{"compound": "trigonal Tl2Se", "space_group": "No. 157", "method": "HSE06+D3", "cell volume per atom [Å³/atom]": 30}
{"compound": "rhombohedral Gd3YO6", "space_group": "No. 148", "method": "DFT (r2SCAN)", "cell volume per atom [Å³/atom]": 16}
{"compound": "triclinic FeWO4", "space_group": "No. 2", "method": "r2SCAN+U", "cell volume per atom [Å³/atom]": 11, "experiment": "FeWO4 (P2/c): volume 11.31 Å³/atom (diffraction)"}
{"compound": "trigonal Nd2O2Se", "space_group": "No. 164", "method": "HSE06+D3", "cell volume per atom [Å³/atom]": 19, "experiment": "volume 19.12 Å³/atom (diffraction)"}